First-principles data

Within PBEsol+SOC, ScSF [No. 194] is found to have a calculated band gap Eg of 1.39 eV.

Within HSE06, Na3LiB4C4 [P-6m2] is found to have a calculated band gap Eg of 0.55 eV.

Within EV93, In3Ga2P2As3 [Cm] is found to have a calculated band gap Eg of 0.74 eV.

Experiment gives MgTa2O6 (P42/mnm) an optical gap of 4.28 eV (at an unstated temperature, from the absorption edge in transmission, on a single crystal). MgTa2O6 [P42/mnm] (-3% biaxial strain in the (001) plane) was studied in SCAN+rVV10, where its calculated band gap Eg equals 3.50 eV.

intermetallic HfZrPt2Pd4 [No. 123] ((110) plane strained biaxially by +1.6%) was studied in AM05, where its calculated band gap Eg equals 0.00 eV.

Experiment gives SiO2 (phase not stated) a band gap of 9.0 eV (300 K). Within HSE06, moganite (SiO2) is found to have a calculated band gap Eg of 7.79 eV.

the yttrium scandium oxide Y3ScO6 [No. 148] (+1.5% uniaxial deformation along [0001]) was studied in TPSSh, where its calculated band gap Eg equals 5.59 eV.

the hafnium silicide Hf8Si [No. 139] was studied in r2SCAN+SOC, where its calculated band gap Eg equals 0.00 eV.